Simulation summary

AgMgGaTe3 (I-42d) / r²SCAN / ε$_{elec}$ from r2SCAN: 7.65
ilmenite-type magnesium metagermanate (R-3, #148) / r²SCAN / ε$_{elec}$ from r2SCAN: 3.37
CaFe2O4-type BaLa$_{2}$O$_{4}$ / r²SCAN / ε$_{elec}$ from r2SCAN: 4.22
NaInTe$_{2}$ (I4/mcm, #140) / r²SCAN / ε$_{elec}$ from r2SCAN: 8.19
gamma-barium pentafluoroaluminate (P2$_{1}$, #4) / r²SCAN / ε$_{elec}$ from r2SCAN: 2.23
Hf$_{3}$GeO$_{8}$ (P-43m, #215) / r²SCAN / ε$_{elec}$ from r2SCAN: 4.58
La2Sn2O7 (Fd-3m) / r²SCAN / ε$_{elec}$ from r2SCAN: 4.19
akimotoite (magnesium metasilicate) (R-3, #148) / r²SCAN / ε$_{elec}$ from r2SCAN: 3.00; vs observed: MgSiO3 (Pbca): electronic permittivity 2.76 (along a, 60 K, polarised infrared reflectance)
TlLuS2 (R-3m) / r²SCAN / ε$_{elec}$ from r2SCAN: 6.84
TlTiSbO$_{6}$ (P312, #149) / r²SCAN / ε$_{elec}$ from r2SCAN: 5.40
Ag2HgSiSe3S (Cm) / r²SCAN / ε$_{elec}$ from r2SCAN: 8.11
Ag$_{2}$CdGeTe$_{4}$ (I-4, #82) / r²SCAN / ε$_{elec}$ from r2SCAN: 11.23
cesium hydrosulfide (CsSH) (I4/m, #87) / r²SCAN / ε$_{elec}$ from r2SCAN: 3.33
KH$_{2}$PO$_{3}$S (Cm, #8) / r²SCAN / ε$_{elec}$ from r2SCAN: 2.66
wurtzite MgTe (P63mc) / r²SCAN / ε$_{elec}$ from r2SCAN: 4.95
TmYO$_{3}$ (C2, #5) / r²SCAN / ε$_{elec}$ from r2SCAN: 3.74